[DFT (PBEsol)] trigonal Cd3SSeTe in P3m1 (remark: without LO-TO splitting): top optical phonon = 263 cm-1
[DFT-LDA] tetragonal Tl2ClBr in P4/mmm (remark: without LO-TO splitting): top optical phonon = 146 cm-1
[PET-MAD-S 1.6 (machine-learned potential)] MgAg2 in Immm (remark: without LO-TO splitting): top optical phonon = 214 cm-1
[optB88-vdW] B1 InN, at the lattice parameters of HfN (remark: without LO-TO splitting): top optical phonon = 378 cm-1; vs lab value: InN (F-43m): highest zone-centre phonon 457 cm⁻¹ (film, Raman scattering)
[PET-OMAD-S (machine-learned potential)] monoclinic B3Al2NP4 in Cm (remark: without LO-TO splitting): top optical phonon = 1948 cm-1
[MACE-MPA-0 (machine-learned potential)] cubic MnNa2F6 in Fm-3m (remark: without LO-TO splitting): top optical phonon = 591 cm-1
[DFT (PBE)] MgZn2S2Se in P3m1, -3% biaxial strain in the (0001) plane (remark: without LO-TO splitting): top optical phonon = 361 cm-1
[r2SCAN meta-GGA] cubic Pt2Ni in Fm-3m (remark: doubtful; without LO-TO splitting): top optical phonon = 266 cm-1
[PET-OMat-S+D3(BJ) (machine-learned potential)] HgZnS2 in P3m1, -1.2% biaxial strain in the (0001) plane (remark: without LO-TO splitting): top optical phonon = 333 cm-1
[DFT-LDA] BeSe in P63/mmc (remark: without LO-TO splitting): top optical phonon = 518 cm-1; vs lab value: BeSe (F-43m): highest zone-centre phonon 501 cm⁻¹ (film, Raman scattering)
[r2SCAN meta-GGA] tetragonal GaAuSeTe in P4/mmm (remark: without LO-TO splitting): top optical phonon = 183 cm-1
[DFT (PBE)] tetragonal perovskite HfSrO3 (remark: without LO-TO splitting): top optical phonon = 803 cm-1
[PBE+D3(BJ)] trigonal AlGaAsSb in P3m1 (remark: without LO-TO splitting): top optical phonon = 329 cm-1
[DFT (PBEsol)] tetragonal AlGaN2 in P4/mmm, +0.8% equibiaxial strain in (001) (remark: without LO-TO splitting): top optical phonon = 651 cm-1
[WC] CsLaCl4 in R-3m, at 1.5 GPa (remark: without LO-TO splitting): top optical phonon = 258 cm-1
[DFT (PBEsol)] zinc-blende InAs in F-43m, -2.4% biaxial strain in the (001) plane (remark: without LO-TO splitting): top optical phonon = 223 cm-1; vs lab value: unstrained InAs (zinc blende, F-43m): highest zone-centre phonon 218.7 cm⁻¹ (300 K, micro-Raman backscattering)